PET-OMat-S (machine-learned potential) predicts that ordered Co$_{2}$Hf$_{0.5}$Zr$_{0.5}$Si$_{2}$ (C2/m, No. 12) (+1.5% [001] uniaxial strain) has a volume of 13.5 Å³/atom.
EAM (force field) predicts that Fe$_{5}$Ni$_{2}$ (C2/m, No. 12) has a volume of 11.5 Å³/atom.
PET-MAD-S 1.6 (machine-learned potential) predicts that CuSi4 (Ccce) (remark: doubtful: it relaxed to a cell whose proportions differ from the given one's by over 8%) has a volume of 14.5 Å³/atom.
LAK predicts that Heusler TiFe2Sn (Fm-3m) (-0.5% biaxial strain in the (001) plane) has a volume of 13.9 Å³/atom. In experiments on unstrained TiFe2Sn (Fm-3m), the volume is 14.01 Å³/atom (diffraction).
GGA-PBE gives LaTiNO$_{2}$ (Pmma, No. 51) (at 10 GPa) a volume of 11.9 Å³/atom.
DFT-LDA gives HfTiO4 (P-4m2) (at 9 GPa) a volume of 9.6 Å³/atom.
DFT-LDA predicts that MnCl$_{2}$ (manganese(II) chloride) (C2/m, No. 12) (ε$_{biax}$ = +1.2% in the (001) plane) has a volume of 20.6 Å³/atom.
GGA-PBE predicts that BaAl$_{2}$TiO$_{6}$ (I$\bar{4}$2m, No. 121) has a volume of 10.9 Å³/atom.
GGA-PBEsol gives ZrGeO$_{4}$ (zirconium germanate) (P2$_{1}$/m, No. 11) (at 6 GPa) a volume of 10.7 Å³/atom. Measurements on ZrGeO4 (I41/a) at ambient pressure find a volume of 10.41 Å³/atom (diffraction).
GGA-PBEsol gives ordered Ge$_{0.0625}$Si$_{0.9375}$ (Amm2, No. 38) (ε$_{biax}$ = +1.5% in the (010) plane) a volume of 20.7 Å³/atom.
GGA-PBE gives HfN (hafnium nitride) (P6$_{3}$/mmc, No. 194) (ε$_{biax}$ = -2% in the (0001) plane) a volume of 11.3 Å³/atom. When unstrained HfN (Fm-3m) is measured, the volume is 11.53 Å³/atom (diffraction).
r²SCAN gives Sr2AlNbO6 (P4/mmm) a volume of 12.0 Å³/atom.
PET-MAD-S 1.6+D3(BJ) (machine-learned potential) gives ordered Cd$_{0.5}$Zn$_{0.5}$ClBr (Cm, No. 8) (ε$_{biax}$ = +1% in the (100) plane) a volume of 25.3 Å³/atom.
DFT-LDA gives CdAlS$_{2}$Cl (P2/m, No. 10) (at 3 GPa) a volume of 20.4 Å³/atom.
GGA-PBE gives ordered ZnS$_{0.5}$Se$_{0.5}$ (P$\bar{4}$m2, No. 115) a volume of 21.7 Å³/atom.
optB88-vdW gives Heusler TaRu2Al (Fm-3m) a volume of 14.8 Å³/atom.
revPBE predicts that rock-salt ZrN (Fm-3m) (-0.75% uniaxial strain along [001]) has a volume of 12.2 Å³/atom. In the lab, unstrained ZrN (Fm-3m) shows a volume of 11.99 Å³/atom (diffraction).
GGA-PBE gives Li$_{2}$TiWO$_{6}$ (R3, No. 146) (-0.75% [0001] uniaxial strain) a volume of 10.3 Å³/atom.
PET-MAD-S 1.6 (machine-learned potential) gives MgBe2As2 (P-3m1) a volume of 15.9 Å³/atom.
rev-vdW-DF2 predicts that ScZnInO4 (R3m) (+0.5% biaxial strain in the (0001) plane) has a volume of 13.0 Å³/atom.
optB86b-vdW gives ScPb$_{2}$PS$_{6}$ (Fm$\bar{3}$m, No. 225) a volume of 21.0 Å³/atom.
GGA-PBEsol gives rhombohedral LiNO3 (R-3c, no. 167) (uniaxial strain ∥ [11-20]: +2.25%) a volume of 9.6 Å³/atom.
GGA-PBEsol gives AlTaO$_{4}$ (aluminum tantalate) (Cmc2$_{1}$, No. 36) a volume of 11.9 Å³/atom. When AlTaO4 (C2/m) is measured, the volume is 11.73 Å³/atom (diffraction).
GFN1-xTB (tight binding) predicts that NbWMo$_{2}$S$_{8}$ (Cm, No. 8) (at 4.5 GPa) has a volume of 16.0 Å³/atom.